Calculated properties

At the DFT (PBEsol) level, Al1 Au2 La1 Zn1 (space group F222, No. 22) shows a mean atomic volume of 20 Å³ per atom. According to SevenNet-0 (machine-learned potential), Ba1 Mo2 O8 Tl2 (space group R-3m, No. 166) has a mean atomic volume of 19 Å³ per atom. According to PET-MAD-S 1.6 (machine-learned potential), Cs2N3Br (space group P4/mbm) has a mean atomic volume of 28 Å³ per atom. At the r²SCAN+SOC level, Ru1 Ta8 (space group I4/mmm, No. 139) shows a mean atomic volume of 17 Å³ per atom. According to r²SCAN+D3(BJ), Bi1 Sb1 Se1 Te2 (space group P2/m, No. 10) has a mean atomic volume of 32 Å³ per atom. At the SevenNet-0 (machine-learned potential) level, double perovskite Ca2CoTeO6 shows a mean atomic volume of 12 Å³ per atom. According to MS-PBEl, C1 Zr2 (space group P-3m1, No. 164) has a mean atomic volume of 17 Å³ per atom. According to DFT (PBEsol), B2 La1 Mn2 (space group Fmmm, No. 69) has a mean atomic volume of 14 Å³ per atom. At the DFT (r2SCAN) level, Al1 Mg1 Pd1 Pt1 (space group F-43m, No. 216) shows a mean atomic volume of 15 Å³ per atom. At the SOGGA level, Na1 Rh1 S2 (space group P-3m1, No. 164) shows a mean atomic volume of 17 Å³ per atom. According to hybrid DFT (HSE06), Ag1 Ge4 Pd3 Pt8 (space group Cm, No. 8) has a mean atomic volume of 15 Å³ per atom. At the DFT (PBEsol) level, Mg2CdHgZn2Te6 (space group C2) shows a mean atomic volume of 32 Å³ per atom. At the PET-OMat-S (machine-learned potential) level, As1 In5 P4 (space group I-4, No. 82) shows a mean atomic volume of 27 Å³ per atom. At the PET-OMat-S (machine-learned potential) level, Ca1 Co4 Sn6 (space group I-42m, No. 121) shows a mean atomic volume of 19 Å³ per atom. At the r²SCAN+D3(BJ) level, Cu2 S1 Se3 V1 (space group Cm, No. 8) shows a mean atomic volume of 22 Å³ per atom. At the DFT (PBEsol) level, B1 Co2 (space group I4/mcm, No. 140) shows a mean atomic volume of 8 Å³ per atom. In experiments on it, the volume is 8.85 Å³/atom (diffraction). At the EAM (force field) level, Al4 Cu1 Ni2 (space group R3m, No. 160) (remark: doubtful: it relaxed to a cell whose proportions differ from the given one's by over 8%) shows a mean atomic volume of 14 Å³ per atom. According to DFT (r2SCAN), Ba3 Ir4 Sr1 (space group Pm, No. 6) has a mean atomic volume of 30 Å³ per atom. According to DFT-LDA, Al2 As2 In2 P1 Sb1 (space group Cmm2, No. 35) has a mean atomic volume of 25 Å³ per atom. At the DFT (PBEsol) level, TaNbP4 (space group P-1) shows a mean atomic volume of 16 Å³ per atom. According to DFT (PBEsol), BaCaRu3O10 (space group Cm) (remark: doubtful) has a mean atomic volume of 13 Å³ per atom. According to DFT (PBEsol), Ga3 Y4 Zn1 (space group Imm2, No. 44) has a mean atomic volume of 23 Å³ per atom. At the DFT (PBEsol) level, Cd4 Hg1 S4 Se2 Zn1 (space group Cm, No. 8) shows a mean atomic volume of 25 Å³ per atom. According to hybrid DFT (HSE06), Bi2 Mg6 N1 (space group Fm-3m, No. 225) has a mean atomic volume of 20 Å³ per atom. At the EAM (force field) level, Au1 Cu4 Pt4 (space group Imm2, No. 44) shows a mean atomic volume of 13 Å³ per atom. According to PET-MAD-S 1.6 (machine-learned potential), Cu2Au6In (space group Immm) has a mean atomic volume of 17 Å³ per atom. At the DFT (PBEsol) level, hexagonal diamond Si (space group P63/mmc, No. 194) shows a mean atomic volume of 20 Å³ per atom. When Si (Fd-3m) is measured, the volume is 20.02 Å³/atom (298 K, diffraction). At the DFT (PBEsol) level, NpS (space group Fm-3m) shows a mean atomic volume of 20 Å³ per atom. According to PET-OMAD-S (machine-learned potential), Hg1 Se1 (space group Pmmn, No. 59) has a mean atomic volume of 31 Å³ per atom. When Hg1 Se1 (F-43m) is measured, the volume is 28.15 Å³/atom (diffraction). At the DFT (PBEsol) level, Ir1 Pd3 Pt4 (space group I4/mmm, No. 139) shows a mean atomic volume of 15 Å³ per atom. At the MACE-MPA-0 (machine-learned potential) level, Ge2 Sn1 (space group Imma, No. 74) shows a mean atomic volume of 27 Å³ per atom. At the DFT (PBEsol) level, In3AlN2As2 (space group Pm) shows a mean atomic volume of 22 Å³ per atom.